First-principles data

When HgSe (F-43m) is measured, the volume is 28.15 Å³/atom (diffraction).
Task: estimate the rVV10 result for zinc-blende HgSe in F-43m.
Answer: volume 31 Å³ per atom

Task: estimate the HSE06 result for K2AgVS4 in Fddd (lattice parameters and atomic positions from r2SCAN+rVV10).
Answer: calculated least direct gap 2.40 eV

When AgBiP2Se6 (R-3) is measured, the smallest direct gap is 1.67 eV (at 20 K, by thermoreflectance, on a thin flake).
Task: estimate the B3LYP result for AgBiP2Se6 in R-3 (remark: it relaxed far from the starting structure).
Answer: calculated least direct gap 2.88 eV

When CaMg(CO3)2 (R-3) is measured, the shear modulus is 45 GPa (dolomite, isotropic polycrystal average), the Young's modulus is 116.6 GPa (dolomite), the Poisson's ratio is 0.295 (dolomite), the C11 is 205 GPa (dolomite, 298 K), the C12 is 69 GPa (Brillouin scattering) and the C13 is 57.4 GPa (dolomite).
Task: estimate the r2SCAN result for dolomite calcium magnesium carbonate.
Answer: isotropic shear modulus 47.7 GPa, isotropic Young's modulus 123 GPa, isotropic Poisson's ratio 0.293, elastic constant C11 212 GPa, elastic constant C12 71.9 GPa and elastic constant C13 62.3 GPa

In experiments on ErPO4 (I41/amd), the highest zone-centre phonon is 1060 cm⁻¹ (single crystal, 295 K, polarised Raman scattering).
Task: estimate the LAK result for zircon-type erbium phosphate (remark: without LO-TO splitting).
Answer: top optical phonon 1060 cm⁻¹

Experimentally, Cd12Ge17B8O58 (P-4) has a = 14.928, c = 4.697 Å (293 K, diffraction).
Q: What does BEEF-vdW give for Cd12Ge17B8O58 in P-4?
A: The lattice constant a is 15.215 Å and the lattice constant c is 4.781 Å.

Q: What does r2SCAN give for brownmillerite-type Sr2Co2O5 in Ima2?
A: The isotropic shear modulus is 46.1 GPa, the isotropic Young's modulus is 121 GPa, the isotropic Poisson's ratio is 0.309, the elastic constant C11 is 145 GPa, the elastic constant C12 is 87.3 GPa and the elastic constant C13 is 71.7 GPa.

Task: estimate the r2SCAN0 result for Ca2N (dicalcium nitride) in R-3m.
Answer: isotropic shear modulus 15.9 GPa, isotropic Young's modulus 41.8 GPa, isotropic Poisson's ratio 0.314, elastic constant C11 111 GPa, elastic constant C12 31.1 GPa and elastic constant C13 4.7 GPa